First-principles data

Crystal & Space group & System & Method & Remark & Result & experimental value \\
\hline
orthorhombic HfGe(210) surface & #62 & slab: large & r2SCAN & - & adsorption energy of O by r2SCAN -1.14 eV & - \\
MgCuGa2 & Pnma & - & r2SCAN & - & bulk modulus 80 GPa & - \\
Cu2VO4 & I41/amd & (101) surface & r2SCAN & - & surface energy 0.8 J/m2 & - \\
cubic LiCa$_{3}$Cu$_{12}$O$_{16}$ & #202 & - & HSE06 & the magnetic order is undecided & largest atomic moment 0.67 μB; magnetisation 0.10 T & - \\
monoclinic RbYP$_{4}$O$_{12}$ & #14 & - & HSE06 & - & calculated least direct gap 7.60 eV & - \\
AlWO4 & P21/c & - & r2SCAN+U & - & mean linear thermal expansion at 300 K in the full quasi-harmonic approximation by r2SCAN+U 4.2 10⁻⁶/K; share of the positive part of the expansion at 300 K that modes with a negative Grüneisen parameter cancel, by r2SCAN+U 0.00 % & - \\
tetragonal Ni$_{2}$RhO$_{6}$ & #136 & - & r2SCAN & - & density 6.26 g/cm³; energy above competing phases 67 meV/atom; cohesive energy 4.38 eV/atom; states at Fermi level 0.23 per eV per atom & - \\
orthorhombic ZnInSbTe & #31 & - & r2SCAN & - & magnetic moment 0.0 μB/atom & - \\
YIrB2 & Amm2 & (100) surface & r2SCAN & - & surface energy 1.7 J/m2 & - \\
orthorhombic Cs$_{4}$B$_{5}$C$_{25}$(100) surface & #38 & - & r2SCAN & on the second side of (100), next to B and Cs & barrier to splitting gaseous H2 in r2SCAN 1.17 eV; barrier to splitting adsorbed H2 in r2SCAN 1.30 eV; transition-state energy for splitting H2 in r2SCAN 1.17 eV; energy of H2's fragments side by side in r2SCAN 1.11 eV & - \\
TaCo6Be & Fm-3m & - & r2SCAN & - & formation energy 0.1 eV/atom & - \\
monoclinic La$_{2}$Sc$_{2}$SnGeO & #12 & - & r2SCAN & - & density 5.88 g/cm³; energy above competing phases 3 meV/atom; cohesive energy 5.33 eV/atom; states at Fermi level 0.37 per eV per atom & - \\
ReB2-type RuB2 & P63/mmc & - & r2SCAN & - & shear modulus 191 GPa; Young's modulus 476 GPa & RuB2 (Pmmn): Young's modulus = 366 GPa (polycrystal, nanoindentation) \\
orthorhombic B$_{3}$AsP$_{2}$ & #36 & - & r2SCAN+rVV10 & - & density 3.83 g/cm³; energy above competing phases 19 meV/atom; cohesive energy 5.20 eV/atom & - \\
trigonal Na$_{4}$Sn$_{3}$GeP$_{4}$ & #156 & - & HSE06 & - & calculated least direct gap 1.70 eV & - \\
rhombohedral NaNbN$_{2}$ & #155 & - & r2SCAN & - & bulk modulus 65 GPa & - \\
cubic Tl$_{2}$Ni$_{2}$O$_{7}$ & #227 & - & r2SCAN & - & bulk modulus 206 GPa & - \\
hexagonal KXe$_{34}$Cl(11-22) surface & #187 & - & r2SCAN+rVV10 & perhaps lowered by a distortion & surface energy 0.1 J/m2 & - \\
rhombohedral GeSe & R3m & interstitial H & the study of a defect (r2SCAN+rVV10, against HSE06's band edges) & - & defect's formation energy in mid-gap, under the growth that favours it 1.58 eV & - \\
triclinic Cu$_{3}$Ag$_{17}$ & #1 & - & r2SCAN+rVV10 & - & calculated band gap 0.0 eV & - \\
triclinic Ca$_{3}$N$_{26}$ & #2 & - & r2SCAN & with most of the surface rearranged & share of the equilibrium shape on its main form of face 50 %; formation energy of a 5 nm particle -0.145 eV per atom & - \\
KSc2B2O2 & R-3m & - & r2SCAN+rVV10 & - & magnetic moment 0.0 μB/atom & - \\
CuInTe2 & I-42d & (111) surface & r2SCAN+rVV10 & may be polar & surface energy 0.6 J/m2 & - \\
tetragonal Sr$_{2}$Y$_{3}$O$_{3}$N$_{2}$ & #139 & - & r2SCAN+rVV10 & - & surface energy of the lowest termination of the easiest face 0.33 J/m²; work function of the lowest termination of the easiest face 3.25 eV & - \\
Ag2AlBSe4 & I-4 & - & HSE06 & - & calculated band gap 2.4 eV & - \\
Mg4As2O & I4/mmm & (001) surface & r2SCAN+rVV10 & - & ionization potential 4.3 eV & - \\
PbIn16Se7S16 & C2 & - & HSE06 & - & calculated band gap 1.9 eV & - \\
tetragonal Sc$_{4}$SnSe$_{3}$ & #139 & - & r2SCAN+rVV10 & - & mean surface energy of the equilibrium shape 0.69 J/m²; flatness of the equilibrium shape 1; elongation of the equilibrium shape 1.09; sphericity of the equilibrium shape 0.81; formation energy of a 5 nm particle -1.421 eV per atom & - \\
Ir6ZnGa5 & Immm & - & r2SCAN & - & shear modulus 95 GPa; Young's modulus 254 GPa & - \\
orthorhombic CaMg$_{2}$Pt(011) surface & #62 & - & r2SCAN & - & work function 2.8 eV & - \\
RuOsTe4 & P21/c & start: HSE06 & G₀W₀@HSE06 & - & least direct gap by G0W0 from HSE06 0.59 eV; excess of the least direct gap over the band gap by G0W0 from HSE06 0.13 eV & - \\
triclinic PbIn$_{15}$O$_{24}$ & #1 & NM calculation & HSE06 & - & formation energy -1.6 eV/atom & - \\